We ran DFT (r2SCAN) on ordered ZnS0.5Se0.25Te0.25 (space group Pm) and found that its mean distance from Zn to its 4 nearest neighbours is 2.447 Å.
We ran PET-MAD-S 1.6 (machine-learned potential) on AlV2C MAX phase (remark: without LO-TO splitting) and found that its highest zone-center phonon is 699 cm⁻¹.
When Mg2La3Sn (space group Cmmm) is calculated with DFT (PBEsol), the formation energy is -0.35 eV per atom.
When ordered In1.5Ga0.5S2Te (space group Cm) is calculated with DFT (PBEsol), the transverse speed of sound in a polycrystal is 1.647 km/s and the elastic Debye temperature is 175.6 K.
We ran hybrid DFT (HSE06) on NbW2Si6 (space group Fmmm) and found that its theoretical band gap is 0.00 eV.
When hexagonal SnFe3 is calculated with r2SCAN+rVV10, the magnetic moment is 1.98 μB per atom. In experiments on it, the net moment is 1.7 μB/atom (at 2 K, by SQUID magnetometry, on a single crystal).
We ran DFT (PBEsol) on KBr (space group P4_2/mnm) (remark: without LO-TO splitting) and found that its highest zone-center phonon is 132 cm⁻¹. Experimentally, KBr (Fm-3m) has a highest zone-centre phonon of 115 cm⁻¹ (film, far-infrared transmission).
We ran PET-OMAD-S (machine-learned potential) on ScAlN2 (space group R3m) and found that its volume is 12.3 Å³ per atom.
We ran HLE17 on InPtTa (space group F-43m) and found that its hole mass (harmonic mean over directions) is 0.122 m_e.
We ran DFT (r2SCAN) on Al5In2As6Sb (space group R3m) (-1.5% biaxial strain in the (0001) plane) and found that its lattice constant a is 4.076 Å, its lattice constant c is 72.00 Å, its density is 4.500 g/cm³, its mean distance to the nearest neighbour is 2.495 Å, its shortest distance from Sb to its first shell of neighbours is 2.637 Å and its longest distance from Sb to its first shell of neighbours is 2.693 Å.
When B2NP (space group P-4m2) is calculated with DFT (PBEsol), the shear modulus (Hill average) is 214.8 GPa, the Young's modulus (Hill average) is 492.4 GPa, the elastic constant C11 is 517.1 GPa, the elastic constant C12 is 39.20 GPa and the elastic constant C13 is 118.7 GPa.
When ordered PbSe0.25Te0.75 (space group Cmmm) is calculated with PET-MAD-S 1.6 (machine-learned potential), the volume is 33.8 Å³ per atom.